Computed values

Within r2SCAN, Sc₅Ag (#8) is found to have an electric field gradient Vzz at Ag of -4.24 ×10²¹ V/m² and a quadrupole asymmetry parameter for silver of 0.08.
Within r²SCAN+rVV10 shifted to the HSE06 gap, Cs₃RbRh₂O₆ (#12) is found to have an α at 589 nm (direct transitions only) of 9.8 per μm and an ideal solar cell efficiency for a 0.5 μm thick absorber with direct absorption only of 11.5 %.
Within r2SCAN, CaCoIrB₂ (#119) is found to have an electric field gradient Vzz at Co of 0.15 ×10²¹ V/m².
HfVSe₄ (#12) was studied in r²SCAN + SOC, where its orbital moment of Hf with magnetisation in the [1 0 −0.79] direction equals -0.006 μB and its orbital moment of V with magnetisation in the [1 0 −0.79] direction equals -0.028 μB.
BaMn₂Ge₂ (#139) was studied in r²SCAN + SOC, where its anisotropy constant K equals 0.36 MJ/m³ and its MAE equals 0.12 meV per magnetic atom.
A vacancy on the Ga sublattice in luzonite-type In₀.₂₅Ga₀.₇₅N was studied in HSE06 (remark: further charges may be stable), where its (2-/1+) transition level above the valence band equals 1.59 eV and its (2-/1+) transition level below the conduction band equals 0.55 eV.
Within G0W0 and the Wannier-Mott model, for the lowest exciton, which may be dark or indirect, BaCu2GeS4 (P3121) (on the r2SCAN structure) (remark: with the binding by the Wannier–Mott model) is found to have a calculated optical (excitonic) gap of 2.37 eV. Measurements on BaCu2GeS4 (P3121) find a band gap of 2.49 eV (UV-vis diffuse reflectance).
Sr2FePtO6 (C2/m) was studied in HSE06, where its calculated energy band gap equals 0.25 eV.
Within r2SCAN, NbCoAuZn (#99) is found to have an electric field gradient Vzz at Co of 0.59 ×10²¹ V/m².
C₂₀H₁₈N₂O₂S₂ (#2) was studied in r²SCAN+rVV10 shifted to the HSE06 gap, where its α at 589 nm (direct transitions only) equals 10 per μm.
Within r2SCAN, Ba₄AgP (#123) is found to have an electric field gradient Vzz at Ba of 4.63 ×10²¹ V/m², a quadrupole asymmetry parameter for barium of 0.53, a magnitude of the Ba quadrupole coupling constant of 26.4 MHz, a position of the highest-frequency peak in the barium NQR spectrum of 13.8 MHz, an electric field gradient Vzz at Ag of -1.74 ×10²¹ V/m² and a quadrupole asymmetry parameter for silver of 0.00.
Within r²SCAN+rVV10, the Mössbauer hyperfine parameters of 197Au in AuAlS₂ (#49) is found to have a Mössbauer quadrupole splitting of gold of -4.79 mm/s, an electric field gradient Vzz at Au of -44.2 ×10²¹ V/m² and a quadrupole asymmetry parameter for gold of 0.36.